First-principles data

compound & space group & case & functional & remark & atomic volume [A^3/atom] & measured \\
\hline
Ni$_6$BPb$_2$ & P$\bar{6}$2m, No. 189 & - & r2SCAN meta-GGA & - & 13.2 & - \\
C54 TiGe2 & Fddd & -0.75% uniaxial strain along [010] & MACE-MPA-0 (machine-learned potential) & - & 16.0 & unstrained TiGe2 (Fddd): volume 15.97 Å³/atom (diffraction) \\
PbGe$_3$S$_4$ & Cm, No. 8 & - & DFT (PBEsol) & - & 21.1 & - \\
Al3O4 & Imma & - & r²SCAN+rVV10 & - & 9.5 & - \\
β-Sn & - & - & DFT (PBEsol) & - & 26.9 & volume 27.05 Å³/atom (diffraction) \\
GaAlAsSb & P3m1, No. 156 & +2.4% uniaxial strain along [1-100] & DFT-LDA & - & 25.6 & - \\
10H-SiC & P3m1, No. 156 & - & DFT (PBEsol) & - & 10.3 & volume 10.34 Å³/atom (diffraction) \\
Sn$_3$GeSi$_2$N$_8$ & Pm, No. 6 & - & DFT (PBEsol) & - & 13.4 & - \\
LiZn & Fd$\bar{3}$m, No. 227 & - & r2SCAN meta-GGA & - & 14.2 & volume 15.14 Å³/atom (diffraction) \\
TiSiO$_4$ & Pnc2, No. 30 & -3% biaxial strain in the (001) plane & rigid-ion Morse (force field) & doubtful: it relaxed to a cell whose proportions differ from the given one's by over 8% & 9.5 & - \\
W5Mo2 & I4/mmm & -1.2% biaxial strain in the (001) plane & EAM (force field) & - & 15.7 & - \\
ordered ZnS$_{0.5}$Se$_{0.5}$ & P3m1, No. 156 & at 2 GPa & PET-OMat-S+D3(BJ) (machine-learned potential) & - & 20.5 & - \\
cubic PbHfO$_3$ & - & at 4 GPa & r2SCAN meta-GGA & - & 13.6 & PbHfO3 (Pbam) at ambient pressure: volume 14.12 Å³/atom (diffraction) \\
Zr$_2$CP & P4/mmm, No. 123 & - & MACE-MPA-0 (machine-learned potential) & - & 15.9 & - \\
WMoAl10 & P312 & - & MACE-MPA-0 (machine-learned potential) & - & 15.1 & - \\
HfSn3O8 & Pmmm & - & PET-OMAD-S+D3(BJ) (machine-learned potential) & - & 10.7 & - \\
ordered Ga$_{1.5}$Al$_{0.5}$O$_3$ & Cm, No. 8 & - & PET-OMat-S (machine-learned potential) & - & 10.6 & - \\
SnSi3C4 & P-43m & at 8 GPa & GFN1-xTB (tight binding) & - & 11.3 & - \\
Cr$_3$Ge & Pm$\bar{3}$m, No. 221 & - & PET-OMat-S (machine-learned potential) & - & 12.4 & - \\
Sc$_2$InGaO$_6$ & R3, No. 146 & -2.4% uniaxial strain along [11-20] & MACE-MPA-0 (machine-learned potential) & - & 11.7 & - \\
BaCd$_2$P$_2$ & P$\bar{3}$m1, No. 164 & - & PET-OMat-S (machine-learned potential) & - & 26.2 & - \\
Ag2SeS & R-3m & - & DFT (PBEsol) & - & 18.5 & - \\
B2 VRu & - & - & r2SCAN meta-GGA & - & 13.5 & volume 13.50 Å³/atom (diffraction) \\
Mg$_2$AuAg & Fm$\bar{3}$m, No. 225 & +1.5% biaxial strain in the (111) plane & EAM (force field) & - & 19.8 & - \\